Computed values

HSE06 run on La₄Pt₂Cu₅Ag in Fmm2 finished: cell volume per atom = 22.1 Å3/atom
r2SCAN+SOC run on Y₂ZrZn in P4mm finished: cell volume per atom = 25.5 Å3/atom
PET-OMat-S (machine-learned potential) run on CaZn₂P₂ in P-3m1 finished: cell volume per atom = 19.4 Å3/atom [measured: volume = 19.31 Å³/atom (diffraction)]
mBEEF run on BaMgPt₂In in F222 finished: cell volume per atom = 23.2 Å3/atom
r²SCAN run on In₂GaNSb₂ in P3m1, +3% biaxial strain parallel to (11-20) finished: cell volume per atom = 26.9 Å3/atom
GFN1-xTB (tight binding) run on Ga₈As₇Sb in P-4m2 finished: cell volume per atom = 24.7 Å3/atom
PBEsol run on AgTaO₃ in C2/m finished: cell volume per atom = 14.4 Å3/atom [measured: AgTaO3 (R3c): volume = 12.10 Å³/atom (diffraction)]
PBEsol run on InGa₄Sb₅ in I-4m2 finished: cell volume per atom = 29.7 Å3/atom
r²SCAN run on half-Heusler LuNiSb in F-43m, at 4 GPa finished: cell volume per atom = 19.4 Å3/atom [measured: LuNiSb (F-43m) at ambient pressure: volume = 20.04 Å³/atom (diffraction)]
PBEsol run on Al₂S₃ in I4₁md (remark: doubtful: two programs disagree under PBEsol) finished: cell volume per atom = 23.6 Å3/atom
PBEsol+D3 run on LaGeN2F in Cmcm, -1.6% uniaxial strain along [100] finished: cell volume per atom = 15.0 Å3/atom
PBEsol run on Rh₂AuZn₃ in Cmmm finished: cell volume per atom = 13.7 Å3/atom
r2SCAN+rVV10 run on L12 VIr₃ finished: cell volume per atom = 13.7 Å3/atom [measured: volume = 13.83 Å³/atom (diffraction)]
PET-OMat-S (machine-learned potential) run on TaNi₂Si₂ in I4/mmm finished: cell volume per atom = 12.9 Å3/atom
r2SCAN+D3(BJ) run on CaTiF₆ in Fm-3m finished: cell volume per atom = 17.4 Å3/atom [measured: CaTiF6 (R-3m): volume = 16.99 Å³/atom (diffraction)]
PET-OMat-S (machine-learned potential) run on Sr₂AlFeO₆ in Fm-3m (remark: not the ground state) finished: cell volume per atom = 11.6 Å3/atom